| formula | space group | system | experiment | method | remark | result |
|---|---|---|---|---|---|---|
| c-zirconium(IV) oxide | - | - | ZrO2 (phase not stated): formation enthalpy -1097.5 kJ/mol, or -3.7916 eV/atom (298 K) | r2SCAN meta-GGA | doubtful: it includes the strain energy of another functional's geometry | E$_{form}$ -3.7 eV/atom |
| CN$_2$Ti$_2$Zr | P3m1 | +2% axial strain in the [1$\bar{1}$00] direction | - | r2SCAN meta-GGA | - | lattice parameter a 3.160 Å; unit-cell parameter c 7.566 Å; mass density 5.830 g/cm^3; mean distance to the closest neighbouring atom 2.171 Å; d$_{min}$(C–first shell) 2.161 Å; longest center-to-vertex distance in the C coordination polyhedron 2.277 Å |
| Ca$_2$O$_6$PbZr | Fm$\bar{3}$m | - | - | HSE06@PBE | - | theoretical band-gap energy 4.5 eV |
| NiSi$_4$Ta$_3$ | Pm | -4.5% biaxial strain parallel to (001), zero out-of-plane strain | - | DFT (PBEsol) | - | E$_{strained}$ − E$_{unstrained}$ 100.4 meV/atom; mean in-plane normal stress in the tension-positive convention -27.69 GPa |
| GeSSe | - | freestanding sheet, -1.2% in-plane uniaxial strain perpendicular to the shortest lattice vector | - | DFT-LDA | without LO-TO splitting | highest-frequency Γ mode without LO–TO splitting 371 cm-1 |
| AlGaO$_6$Sc$_2$ | P$\bar{6}$m2 | (0001)-plane biaxial strain: -2.4% | - | r2SCAN meta-GGA | - | volume 10 A^3/atom |
| SiO2 | Ima2 | at 8 GPa | SiO2 (P3121) at ambient pressure: volume 12.58 Å³/atom (diffraction) | PBE+D3 | - | volume 12 A^3/atom |
| indium sesquitelluride (In$_2$Te$_3$) | - | freestanding sheet, -2% in-plane biaxial strain | - | PBEsol+D3(BJ) | - | density of states N(E) averaged over approximately E$_F$ ± 0.2 eV 0.388 states/eV per atom |
| NiRu$_3$Si$_8$ | Pm$\bar{3}$m | - | - | PET-OMat-S (machine-learned potential) | without LO-TO splitting | highest-frequency Γ mode without LO–TO splitting 364 cm-1 |
| In$_3$P$_2$Sb | P3m1 | - | - | PET-OMat-S (machine-learned potential) | - | volume 30 A^3/atom |
| NbO$_4$Zr | P$\bar{4}$m2 | - | - | r2SCAN meta-GGA | - | density of states N(E) averaged over approximately E$_F$ ± 0.2 eV 0.643 states/eV per atom |
| Sr3ZrTi2O9 | P-3m1 | -1.5% uniaxial strain along [0001] | - | DFT-LDA | - | m$_e$* 0.55 mₑ |
| FNSn$_2$ | Pmn2$_1$ | -2% axial strain in the [100] direction | - | rev-vdW-DF2 | - | longest center-to-vertex distance in the F coordination polyhedron 2.311 Å; mean transverse normal strain 0.456 % |
| CdMnSeTe | Cm | - | - | DFT (PBEsol) | - | maximum site-projected spin moment 3.945 Bohr magnetons |
| InGa2N3 | I-4m2 | - | - | DFT (PBEsol) | - | hole effective mass (harmonic mean over directions) 0.208 mₑ |
| AsMg$_3$P | Pmm2 | (001)-plane biaxial strain: +3% | - | DFT (PBEsol) | - | lowest zone-centre optic mode frequency (negative when imaginary) 101.3 cm-1 |
| CoSi$_2$Ta | Pmmm | - | - | DFT (PBEsol) | - | density of states N(E) averaged over approximately E$_F$ ± 0.2 eV 0.660 states/eV per atom; avg. Fermi velocity v$_F$ 3.017 10⁵ m/s |
| wurtzite gallium monoarsenide | - | +2.4% axial strain in the [11$\bar{2}$0] direction | - | GFN1-xTB (tight binding) | - | lowest zone-centre optic mode frequency (negative when imaginary) 47.08 cm-1 |
| TiWN2 | P-6m2 | at 7.5 GPa | - | DFT (PBE) | - | volume 10 A^3/atom |
| hafnium titanate (HfTiO$_4$) | P$\bar{4}$m2 | with the lattice vectors of HfZrO$_4$ | HfTiO4 (orthorhombic, Pbcn): optical gap 3.42 eV (film, as deposited, indirect allowed transition, XPS Hf:Ti 0.48:0.52, optical absorption) | DFT-LDA | - | theoretical band-gap energy 2.1 eV |
| CuO$_2$Sn | - | freestanding sheet, +0.75% in-plane biaxial strain | - | DFT (PBEsol) | without LO-TO splitting | highest-frequency Γ mode without LO–TO splitting 555 cm-1 |
| RuCo3GeSi3 | R3 | -1.5% biaxial strain in the (0001) plane | - | DFT (PBEsol) | - | lattice parameter a 6.256 Å; unit-cell parameter c 8.029 Å; mass density 7.960 g/cm^3; mean distance to the closest neighbouring atom 2.317 Å; d$_{min}$(Si–first shell) 2.304 Å; longest center-to-vertex distance in the Si coordination polyhedron 2.881 Å |
| Tl2Ga2SSe3 | - | sheet | - | r2SCAN meta-GGA | doubtful | electron affinity (EA) 5.3 eV |
| HfO$_8$SiTi$_2$ | C2/m | - | - | PW91 | doubtful | m$_e$* 1.14 mₑ |